Calculated properties

AlCoFe2 [P4/mmm, No. 123]
functional: PBEsol
lattice constant a: 2.709 Å
lattice constant c: 6.175 Å
density: 7.242 g/cm³
mean distance to the nearest neighbour: 2.436 Å
shortest distance from Fe to its first shell of neighbours: 2.411 Å
longest distance from Fe to its first shell of neighbours: 2.927 Å

HfTi3AlN3 [P-3m1], +1.2% uniaxial strain along [0001]
functional: LDA
lattice constant a: 2.987 Å
lattice constant c: 23.78 Å
density: 7.068 g/cm³
mean distance to the nearest neighbour: 2.185 Å
shortest distance from Ti to its first shell of neighbours: 2.050 Å
longest distance from Ti to its first shell of neighbours: 2.123 Å

MgCd3ZnTe5 [Cm]
functional: PBEsol
lattice constant a: 14.99 Å
lattice constant b: 4.521 Å
lattice constant c: 11.09 Å
density: 5.397 g/cm³
mean distance to the nearest neighbour: 2.733 Å
β of the conventional cell: 119.4 °

C3Ge2Pb5 [R3m, No. 160], at a pressure of 2 GPa
functional: PBE
lattice constant a: 3.706 Å
lattice constant c: 57.95 Å
density: 8.798 g/cm³
mean distance to the nearest neighbour: 2.476 Å
shortest distance from Pb to its first shell of neighbours: 2.284 Å
longest distance from Pb to its first shell of neighbours: 3.027 Å

AlGa2In3N6 [P31m, No. 157], [0001] axis strained uniaxially by -3%
functional: PBEsol
lattice constant a: 5.831 Å
lattice constant c: 5.317 Å
density: 6.310 g/cm³
mean distance to the nearest neighbour: 1.957 Å
shortest distance from Ga to its first shell of neighbours: 1.907 Å
longest distance from Ga to its first shell of neighbours: 2.034 Å

AlGaO6Sc2 [R3, No. 146], biaxial ε∥ = +1.2%, (0001) plane
functional: PBEsol
lattice constant a: 5.179 Å
lattice constant c: 13.34 Å
density: 4.545 g/cm³
mean distance to the nearest neighbour: 1.950 Å
shortest distance from Ga to its first shell of neighbours: 1.947 Å
longest distance from Ga to its first shell of neighbours: 2.102 Å

Bi2O7SrV2 [R32, No. 155]
functional: PBE+U
lattice constant a: 5.693 Å
lattice constant c: 24.19 Å

Al2BGaN4 [Pm, No. 6], at a pressure of 6 GPa
functional: PBE
lattice constant a: 4.816 Å
lattice constant b: 2.988 Å
lattice constant c: 5.230 Å
density: 4.204 g/cm³
mean distance to the nearest neighbour: 1.735 Å
shortest distance from N to its first shell of neighbours: 1.556 Å

Ge3SiO8 [C2/m], -1.6% uniaxial strain along [100]
functional: PBEsol
lattice constant a: 8.570 Å
lattice constant b: 5.680 Å
lattice constant c: 4.404 Å
density: 5.793 g/cm³
mean distance to the nearest neighbour: 1.823 Å
shortest distance from Si to its first shell of neighbours: 1.784 Å

Fe3Ge6LuY2 [Cmmm, No. 65]
functional: PBE
lattice constant a: 5.421 Å
lattice constant b: 18.58 Å
lattice constant c: 8.201 Å

Ge2Sc2Te5 [P-3m1, No. 164], [11-20] axis strained uniaxially by +1%
functional: rev-vdW-DF2
lattice constant a: 4.173 Å
lattice constant c: 17.01 Å
density: 5.618 g/cm³
mean distance to the nearest neighbour: 2.916 Å
shortest distance from Te to its first shell of neighbours: 2.843 Å
longest distance from Te to its first shell of neighbours: 3.074 Å

TaVO4 [Cmmm], +1.6% biaxial strain in the (001) plane
functional: PBE
lattice constant a: 6.723 Å
lattice constant b: 6.849 Å
lattice constant c: 3.006 Å
density: 7.100 g/cm³
mean distance to the nearest neighbour: 2.013 Å
shortest distance from Ta to its first shell of neighbours: 2.010 Å

Mo2N3Nb [P-6, No. 174], [0001] axis strained uniaxially by -0.75%
functional: r2SCAN
lattice constant a: 5.157 Å
lattice constant c: 2.869 Å
density: 8.214 g/cm³
mean distance to the nearest neighbour: 2.037 Å
shortest distance from N to its first shell of neighbours: 1.979 Å
longest distance from N to its first shell of neighbours: 2.158 Å

WMo [Cmmm]
functional: PBE
lattice constant a: 3.175 Å
lattice constant b: 4.487 Å
lattice constant c: 13.47 Å
density: 14.52 g/cm³
mean distance to the nearest neighbour: 2.744 Å
shortest distance from W to another atom: 2.749 Å

La2YLuO6 [P3m1], at 3 GPa
functional: PBE
lattice constant a: 3.776 Å
lattice constant c: 11.77 Å
density: 7.282 g/cm³
mean distance to the nearest neighbour: 2.323 Å
shortest distance from Lu to its first shell of neighbours: 2.187 Å
longest distance from Lu to its first shell of neighbours: 2.231 Å

Co4P12Tb [Im-3, No. 204]
functional: PBE
lattice constant a: 7.795 Å

Ba2Hf2O5S [I4/mmm, No. 139], [110] axis strained uniaxially by -0.75%
functional: PBE
lattice constant a: 5.939 Å
lattice constant c: 9.278 Å
density: 7.547 g/cm³
mean distance to the nearest neighbour: 2.321 Å
shortest distance from O to its first shell of neighbours: 2.098 Å
longest distance from O to its first shell of neighbours: 2.133 Å

monoclinic AlNbO4, biaxial ε∥ = +3%, (100) plane
functional: PBE
lattice constant a: 12.02 Å
lattice constant b: 3.909 Å
lattice constant c: 6.738 Å
density: 4.067 g/cm³
mean distance to the nearest neighbour: 1.879 Å
shortest distance from Al to its first shell of neighbours: 1.861 Å
lab value: AlNbO4 (C2/m): a = 12.156, b = 3.735, c = 6.489 Å (X-ray powder diffraction, on the paper's own axes)

GaAl6N7 [R3m], +1% biaxial strain in the (0001) plane
functional: PBEsol
lattice constant a: 3.139 Å
lattice constant c: 53.08 Å
density: 3.626 g/cm³
mean distance to the nearest neighbour: 1.901 Å
shortest distance from N to its first shell of neighbours: 1.889 Å
longest distance from N to its first shell of neighbours: 1.957 Å

NbO8Si2Zr [I-4m2, No. 119]
functional: PBEsol
lattice constant a: 6.597 Å
lattice constant c: 5.918 Å
density: 4.750 g/cm³
mean distance to the nearest neighbour: 1.713 Å
shortest distance from Zr to its first shell of neighbours: 2.138 Å
longest distance from Zr to its first shell of neighbours: 2.236 Å

Ag6AlBi [Pmm2, No. 25], [010] axis strained uniaxially by -0.75%
functional: PBE
lattice constant a: 4.726 Å
lattice constant b: 6.479 Å
lattice constant c: 5.032 Å
density: 9.518 g/cm³
mean distance to the nearest neighbour: 2.886 Å
shortest distance from Al to its first shell of neighbours: 2.874 Å

YSc2In2N5 [Imm2], +1% uniaxial strain along [100]
functional: PBE
lattice constant a: 3.342 Å
lattice constant b: 4.694 Å
lattice constant c: 16.44 Å
density: 6.163 g/cm³
mean distance to the nearest neighbour: 2.309 Å
shortest distance from In to its first shell of neighbours: 2.325 Å

Al3CoPt4 [P3m1, No. 156]
functional: PBEsol
lattice constant a: 2.844 Å
lattice constant c: 16.22 Å
density: 13.45 g/cm³
mean distance to the nearest neighbour: 2.535 Å

C3ScZr2 [I4/mmm, No. 139]
functional: LDA
lattice constant a: 3.264 Å
lattice constant c: 13.84 Å
density: 5.935 g/cm³
mean distance to the nearest neighbour: 2.299 Å
shortest distance from Zr to its first shell of neighbours: 2.290 Å
longest distance from Zr to its first shell of neighbours: 2.316 Å

8H-SZn [P63mc, No. 186], initial symmetry P63mc, configuration 1
functional: PBE
lattice constant a: 3.849 Å
lattice constant c: 25.17 Å
density: 4.008 g/cm³
mean distance to the nearest neighbour: 2.357 Å
shortest distance from Zn to another atom: 2.357 Å
lab value: a = 3.82, c = 24.96 Å (8H); SZn (α (hexagonal), P63mc): density 4.09 g/cm³ (theoretical density)

AgAl3Cu [P2/m, No. 10], [100] axis strained uniaxially by +1%
functional: PBEsol
lattice constant a: 5.335 Å
lattice constant b: 4.095 Å
lattice constant c: 7.493 Å
density: 5.166 g/cm³
mean distance to the nearest neighbour: 2.538 Å
shortest distance from Al to its first shell of neighbours: 2.503 Å

BaSrZr2O6 [P4/mmm], at 12 GPa
functional: LDA
lattice constant a: 4.050 Å
lattice constant c: 8.097 Å
density: 6.295 g/cm³
mean distance to the nearest neighbour: 2.183 Å
shortest distance from Zr to its first shell of neighbours: 2.000 Å
longest distance from Zr to its first shell of neighbours: 2.049 Å

Lu4Mn3O12 [I4/mmm, No. 139]
functional: PBE+U
lattice constant a: 3.691 Å
lattice constant c: 32.00 Å

thortveitite-type In2Ge2O7 [C2/m]
functional: PBEsol
lattice constant a: 6.658 Å
lattice constant b: 8.869 Å
lattice constant c: 4.961 Å
density: 5.644 g/cm³
mean distance to the nearest neighbour: 1.823 Å
β of the conventional cell: 102.1 °
lab value: a = 6.647, b = 8.773, c = 4.918 Å (300 K, X-ray diffraction, on the paper's own axes)

WMo3Se2Te6 [P3m1], +1.5% biaxial strain in the (0001) plane
functional: rev-vdW-DF2
lattice constant a: 3.528 Å
lattice constant c: 27.40 Å
density: 7.843 g/cm³
mean distance to the nearest neighbour: 2.684 Å
shortest distance from Mo to its first shell of neighbours: 2.582 Å
longest distance from Mo to its first shell of neighbours: 2.740 Å

Nb3MoO8 [Cmmm], -2% biaxial strain in the (100) plane
functional: r2SCAN
lattice constant a: 6.750 Å
lattice constant b: 6.981 Å
lattice constant c: 5.793 Å
density: 6.115 g/cm³
mean distance to the nearest neighbour: 1.987 Å
shortest distance from Nb to its first shell of neighbours: 1.958 Å

C4Ge2Pb3Si3 [P3m1, No. 156], at a pressure of 20 GPa
functional: PBE
lattice constant a: 3.222 Å
lattice constant c: 20.16 Å
density: 8.238 g/cm³
mean distance to the nearest neighbour: 2.080 Å
mean distance from the Pb site to its first shell of neighbours: 2.696 Å